Simulation summary

Calculations on FeGe (C2/m) with r2SCAN yield a shear modulus of 67 GPa and a Young's modulus of 168 GPa.
With r2SCAN, we obtain for Li$_3$V$_2$Sb$_4$ (P6$_3$/mmc) a shear modulus of 44 GPa and a Young's modulus of 107 GPa.
With r²SCAN+U, we obtain for SrCo4O8 (C2/m) a shear modulus of 54 GPa and a Young's modulus of 137 GPa.
With r2SCAN, we obtain for Cr3Al (R-3m) a shear modulus of 119 GPa and a Young's modulus of 263 GPa.
Calculations on V$_5$Ge$_3$B (P6$_3$/mcm) (NM calculation) with r2SCAN yield a shear modulus of 131 GPa and a Young's modulus of 322 GPa.
With r2SCAN, we obtain for Hf$_4$CoAg (P4/mmm) a shear modulus of 63 GPa and a Young's modulus of 163 GPa.
Measurements on NiSi (Pnma) find a Young's modulus of 132 GPa (average in polycrystalline thin film). Calculations on ε-FeSi-type nickel monosilicide with r2SCAN yield a shear modulus of 45 GPa and a Young's modulus of 125 GPa.
With r²SCAN+D4, we obtain for BiScTe$_3$ (R3m) a shear modulus of 19 GPa and a Young's modulus of 47 GPa.
Calculations on ZrTi2S (Cmcm) with PBEsol yield a shear modulus of 86 GPa and a Young's modulus of 216 GPa.
Experimentally, CoAl (Pm-3m) has a Young's modulus of 294 GPa (B2). Calculations on B2 cobalt aluminide with r2SCAN yield a shear modulus of 137 GPa and a Young's modulus of 327 GPa.
Calculations on Ba$_3$Mn$_2$RuO$_9$ (C2/m) with r²SCAN+U yield a shear modulus of 57 GPa and a Young's modulus of 144 GPa.
With r²SCAN+U, we obtain for HfVO$_4$ (C2/m) a shear modulus of 53 GPa and a Young's modulus of 143 GPa.
With r²SCAN+U, we obtain for SnV3O8 (P1) a shear modulus of 99 GPa and a Young's modulus of 257 GPa.
Calculations on ordered Ba$_{0.2}$Sr$_{0.8}$O (C2/m) with r²SCAN+U yield a shear modulus of 53 GPa and a Young's modulus of 133 GPa.
Calculations on Co$_8$N (Fm$\bar{3}$m) with r2SCAN yield a shear modulus of 101 GPa and a Young's modulus of 262 GPa.
Calculations on MnFe2Ga3 (P4/mmm) with r2SCAN yield a shear modulus of 67 GPa and a Young's modulus of 170 GPa.
Calculations on ScFe$_8$In$_4$ (I4/mmm) with r2SCAN yield a shear modulus of 54 GPa and a Young's modulus of 140 GPa.
In experiments on CoO (cubic, Fm-3m), the shear modulus is 70 GPa (polycrystal, 293 K) and the Young's modulus is 186 GPa (293 K, polycrystal average from single-crystal data). With r²SCAN+U+rVV10, we obtain for wurtzite cobalt monoxide a shear modulus of 33 GPa and a Young's modulus of 92 GPa.
With r2SCAN, we obtain for LaCo$_2$H$_6$ (Cmmm) a shear modulus of 60 GPa and a Young's modulus of 148 GPa.
With r2SCAN, we obtain for CrNi$_4$ (I4/m) a shear modulus of 101 GPa and a Young's modulus of 260 GPa.
With r²SCAN+U, we obtain for Li$_9$Mn$_{10}$O$_{20}$ (P1) a shear modulus of 66 GPa and a Young's modulus of 165 GPa.
Calculations on Sc3RhC4 (C2/m) with r2SCAN yield a shear modulus of 126 GPa and a Young's modulus of 309 GPa.
Experiment gives MgSiN2 (Pna21) a shear modulus of 113 GPa (powder) and a Young's modulus of 281 GPa (ceramic). Calculations on β-NaFeO2-type magnesium silicon nitride with r²SCAN+rVV10 yield a shear modulus of 113 GPa and a Young's modulus of 283 GPa.
Calculations on Hf2Mn (Fd-3m) with r2SCAN yield a shear modulus of 61 GPa and a Young's modulus of 152 GPa.